Simulation summary

compound; space group; system; theory; remark; result; lab value
InSbS3Se; P1; -; r2SCAN; -; "transverse speed of sound in a polycrystal 1.454 km/s; elastic Debye temperature 155.3 K"; -
Mg3AsCl3; Pm, No. 6; -; PBEsol; -; "transverse speed of sound in a polycrystal 1.786 km/s; elastic Debye temperature 195.3 K"; -
Cu3VSe2Te2; R3m, No. 160; -; MACE-MPA-0 (machine-learned potential); -; "transverse speed of sound in a polycrystal 1.865 km/s; elastic Debye temperature 211.4 K"; -
RbLiPtF6; P-31c, No. 163; -; PET-MAD-S 1.6 (machine-learned potential); -; "transverse speed of sound in a polycrystal 1.766 km/s; elastic Debye temperature 230.7 K"; -
Li3AgH4Se4; P2, No. 3; -; PBEsol; -; "transverse speed of sound in a polycrystal 1.256 km/s; elastic Debye temperature 161.5 K"; -
AgZn2GaO4; Ama2, No. 40; -; SevenNet-0 (machine-learned potential); -; "transverse speed of sound in a polycrystal 2.197 km/s; elastic Debye temperature 312.1 K"; -
Pt; Fm-3m; -; PBEsol; -; "transverse speed of sound in a polycrystal 1.766 km/s; elastic Debye temperature 240.9 K"; transverse speed of sound = 1.67 km/s (298 K), Debye temperature = 220 K (fcc)
plutonium (Pu); I4/mmm, No. 139; -; PBEsol; -; "transverse speed of sound in a polycrystal 1.173 km/s; elastic Debye temperature 145.5 K"; "Pu (P21/m): Debye temperature = 150 K; Pu (alpha, P21/m): transverse speed of sound = 1.49 km/s (298 K)"
ordered Rb0.8K0.2I; Immm, No. 71; -; PBEsol; -; "transverse speed of sound in a polycrystal 1.234 km/s; elastic Debye temperature 113.1 K"; -
Sc3PtMn2; P4/mmm; -; HSE06; -; "transverse speed of sound in a polycrystal 2.752 km/s; elastic Debye temperature 338.4 K"; -
strontium manganite (SrMnO3); R-3c, No. 167; -; PBEsol; not the ground state; "transverse speed of sound in a polycrystal 3.509 km/s; elastic Debye temperature 529.4 K"; -
Fe4ZnGaN2; P-6m2, No. 187; -; r2SCAN; -; "transverse speed of sound in a polycrystal 3.227 km/s; elastic Debye temperature 484.2 K"; -
K2LiBi; Cmcm, No. 63; -; PBEsol; -; "transverse speed of sound in a polycrystal 1.570 km/s; elastic Debye temperature 156.7 K"; -
Zn6SSe2Te3; Aem2, No. 39; -; PET-MAD-S 1.6+D3(BJ) (machine-learned potential); -; "transverse speed of sound in a polycrystal 2.232 km/s; elastic Debye temperature 255.3 K"; -
SrMnP; P4/nmm, No. 129; pressurized to 4.5 GPa; PBEsol; -; "transverse speed of sound in a polycrystal 2.755 km/s; elastic Debye temperature 338.3 K"; -
Sr2HfS4; Pbam, No. 55; -; r2SCAN; -; "transverse speed of sound in a polycrystal 2.631 km/s; elastic Debye temperature 298.2 K"; -
Rh3Ni5; I-4m2, No. 119; -; PBEsol; -; "transverse speed of sound in a polycrystal 3.206 km/s; elastic Debye temperature 470.0 K"; -
Lu3NbO7; Pnma; -; r2SCAN; -; "transverse speed of sound in a polycrystal 3.097 km/s; elastic Debye temperature 439.8 K"; -
AsNO; I212121; -; HSE06; -; "transverse speed of sound in a polycrystal 2.880 km/s; elastic Debye temperature 383.9 K"; -
YAgAl; P-6m2, No. 187; -; r2SCAN; -; "transverse speed of sound in a polycrystal 2.807 km/s; elastic Debye temperature 333.6 K"; -
VCo4Ga3; Cmmm, No. 65; Cmmm chemical order, 42% hetero-pairs; PET-OMat-S (machine-learned potential); -; "transverse speed of sound in a polycrystal 2.729 km/s; elastic Debye temperature 397.9 K"; -
PtSbSe; Pmn2_1, No. 31; -; LDA; -; "transverse speed of sound in a polycrystal 1.833 km/s; elastic Debye temperature 219.7 K"; -
MgY2Ni9; R3m, No. 160; -; PBEsol; -; "transverse speed of sound in a polycrystal 2.971 km/s; elastic Debye temperature 417.0 K"; -
Pb3Sn2CdS6; C2/m, No. 12; -; r2SCAN; -; "transverse speed of sound in a polycrystal 1.755 km/s; elastic Debye temperature 199.1 K"; -
FeNi2Al4; I4/mmm; -; r2SCAN; -; "transverse speed of sound in a polycrystal 4.149 km/s; elastic Debye temperature 579.5 K"; -
Ca2CdTe3; Immm, No. 71; -; PBEsol; -; "transverse speed of sound in a polycrystal 2.043 km/s; elastic Debye temperature 218.1 K"; -
AgCo4Ni3; P3m1, No. 156; -; r2SCAN; -; "transverse speed of sound in a polycrystal 2.811 km/s; elastic Debye temperature 415.4 K"; -
Mn3Pb; P6_3/mmc, No. 194; pressurized to 2 GPa; PBEsol; -; "transverse speed of sound in a polycrystal 2.353 km/s; elastic Debye temperature 326.5 K"; -
Ti; Fm-3m; -; rev-vdW-DF2; -; "transverse speed of sound in a polycrystal 2.705 km/s; elastic Debye temperature 352.4 K"; "Ti (P63/mmc): transverse speed of sound = 3182 m/s (293 K); Ti (α, A3, P63/mmc): Debye temperature = 415 K"
Rb2GeBr3Cl2I; P1, No. 1; -; PET-MAD-S 1.6 (machine-learned potential); -; "transverse speed of sound in a polycrystal 1.134 km/s; elastic Debye temperature 118.4 K"; -
FrCrTe2; R-3m, No. 166; lattice fixed to that of FrCrSe2; PBEsol; -; "transverse speed of sound in a polycrystal 1.879 km/s; elastic Debye temperature 212.3 K; mean Fermi velocity 2.840 10⁵ m/s"; -
tetracyanoethylene (C6N4); Pm-3m, No. 221; -; r²SCAN+D3(BJ); -; "transverse speed of sound in a polycrystal 10.34 km/s; elastic Debye temperature 1816 K"; -